Computed values

1. zinc-blende AlAs (F-43m), ε_[001] = +1.5%, uniaxial: PBE+D3(BJ) volume 22.9 Å³/atom; vs observed: unstrained AlAs (F-43m): volume = 22.67 Å³/atom (diffraction)
2. Mg3CdS4 (Pm-3m): DFT (PBE) energy of formation -1.17 eV/atom
3. Li<sub>2</sub>CoSi<sub>2</sub>O<sub>6</sub> (C2/c): PBE+U volume 11.9 Å³/atom
4. hafnium titanium tantalum silicide (Hf<sub>2</sub>TiTaSi<sub>4</sub>) (Pmmm), at 12 GPa: WC calculated band gap 0.00 eV
5. MoSeTe, free-standing 2D crystal, in-plane uniaxial ε = +1.5%, ⊥ shortest lattice translation, other dimensions kept constant: HSE06@PBE calculated band gap 1.64 eV
6. strontium silver arsenide (SrAgAs) (P6<sub>3</sub>/mmc): r2SCAN meta-GGA volume 24.9 Å³/atom; vs observed: volume = 24.55 Å³/atom (diffraction)
7. MnP-type NiSi (Pnma): WC density of states within about 0.2 eV of the Fermi level 0.287 states/eV per atom
8. barium tin titanium oxide (Ba<sub>2</sub>SnTiO<sub>6</sub>) (P4/mmm): CHGNet 0.3.0 (machine-learned potential) volume 13.9 Å³/atom